Q: What does DFT-r2SCAN give for KHF2 [Pnnm]?
A: The cell volume per atom is 16.1 Å³ per atom.
As measured, KHF2 (I4/mcm) has a volume of 13.68 Å³/atom (diffraction).

Q: What does DFT-r2SCAN give for sodium tetrafluoroberyllate [#87]?
A: The net spin moment is 0.00 μ_B/atom.

Task: estimate the DFT-r2SCAN result for Zr3NbFe8 [R3m].
Answer: cell volume per atom 14.6 Å³ per atom

Q: What does PET-OMAD, Reuss's bound at 300 K (on a structure that the potential relaxed and DFT didn't) give for CaPb3Te4 [#221]?
A: The K_R (300 K, MLIP) is 36 GPa.